As measured, La1 Mn1 Si2 (Cmcm) has an ordered moment of 2.07 μB (for Mn, give or take 0.19, at 2 K, by neutron diffraction, on a powder) and a saturation moment per atom of 0.45 μB (powder, 4.2 K, magnetisation extrapolated to infinite field). When La1 Mn1 Si2 [#63] is calculated with PBE, the maximum on-site magnetic moment is 1.87 Bohr magnetons, the net magnetization is 0.30 T, the absolute spin polarisation at the Fermi level is 15 % and the magnetic energy difference ΔE = E_other − EFM (lowest-energy other order) is 1 meV per magnetic atom. We ran rev-vdW-DF2 on Bi1 La1 Te3 [#160] and found that its theoretical density is 6.62 g/cm³ and its E_hull (compound itself excluded from the hull) is 106 meV atom⁻¹.